Calculated properties

[HSE] monoclinic sodium lutetium double tungstate (P2): theoretical minimum direct band gap = 5.08 eV
[HSE] hexagonal RbTaS3 (P6_3mc): theoretical minimum direct band gap = 0.81 eV
[r2SCANh] monoclinic NaLi2MgAlS4 (P2_1): theoretical minimum direct band gap = 5.04 eV, ρ_calc = 1.90 g/cm^3, decomposition energy (negative if stable) = 23 meV/atom
[HSE] orthorhombic SrFe2O4 (Cmc2_1): theoretical minimum direct band gap = 4.64 eV, ρ_calc = 4.36 g/cm^3
[HSE] C-type erbium disilicate (remark: 4f levels left out): theoretical minimum direct band gap = 6.70 eV
[HSE] monoclinic Ra4TiSi3O12 (Pm): theoretical minimum direct band gap = 5.74 eV, ρ_calc = 6.39 g/cm^3, decomposition energy (negative if stable) = 82 meV/atom
[r2SCAN+rVV10] orthorhombic SrLuAuTe3 (Cmcm): theoretical minimum direct band gap = 1.14 eV
[r2SCAN+U] monoclinic sodium iron(III) sulfate (C2/m): theoretical minimum direct band gap = 2.27 eV
[HSE] hexagonal TlPdF3 (P6_3/mmc): theoretical minimum direct band gap = 3.78 eV
[HSE] La2CrVO6 (P21/c): theoretical minimum direct band gap = 2.76 eV, ρ_calc = 6.66 g/cm^3
[HSE] monoclinic MgMoO3(SeO3) (P2_1): theoretical minimum direct band gap = 4.67 eV
[r2SCAN+rVV10] anti-Ruddlesden–Popper Ba4As2O: theoretical minimum direct band gap = 0.94 eV
[HSE] cubic Cs2AgAu (Fm-3m): theoretical minimum direct band gap = 0.98 eV
[r2SCAN+U] Na2Ni3O6 (Cm): theoretical minimum direct band gap = 0.71 eV
[r2SCAN+rVV10] CrOF (Pmmn): theoretical minimum direct band gap = 2.03 eV
[HSE] Lu2Zr3O9 (P1): theoretical minimum direct band gap = 5.79 eV
[HSE] trigonal BaBe2As2 (P-3m1): theoretical minimum direct band gap = 1.05 eV
[r²SCAN] Na2CaZnAs2 (Pmc21): theoretical minimum direct band gap = 0.72 eV
[HSE] Ba3SrPa2O9 (P-3m1): theoretical minimum direct band gap = 5.29 eV
[HSE] tetragonal BaSrF4 (P4mm): theoretical minimum direct band gap = 8.60 eV
[HSE] rhombohedral Li3CaMg2N3 (R3m): theoretical minimum direct band gap = 1.56 eV
[HSE] Ag2TeI6 (C2): theoretical minimum direct band gap = 1.76 eV
[r2SCANh] rhombohedral Ra2AcSbO6 (R-3): theoretical minimum direct band gap = 5.22 eV, ρ_calc = 8.66 g/cm^3
[r²SCAN] La2Ni2O5 (C2/c): theoretical minimum direct band gap = 1.27 eV
[GGA-PBE] orthorhombic LiGaF4 (C222_1): theoretical minimum direct band gap = 6.16 eV
[HSE] cubic Cs2AuInF6 (Fm-3m): theoretical minimum direct band gap = 2.49 eV
[HSE] CuInTe2 (I-42d): theoretical minimum direct band gap = 0.97 eV [measured: band gap 0.95 eV]
[HSE] trigonal Y2CF2 (P-3m1): theoretical minimum direct band gap = 2.14 eV
[r2SCAN+rVV10] rhombohedral Eu(PF6)Cl (R3m): theoretical minimum direct band gap = 1.68 eV
[HSE] triclinic Sc2Hf5O13 (P1): theoretical minimum direct band gap = 6.15 eV
[r2SCANh] delafossite AuAlO2 (R-3m): theoretical minimum direct band gap = 2.74 eV, ρ_calc = 9.61 g/cm^3, decomposition energy (negative if stable) = 14 meV/atom
[r²SCAN] Na4Ca4La2O9 (Cmmm): theoretical minimum direct band gap = 2.20 eV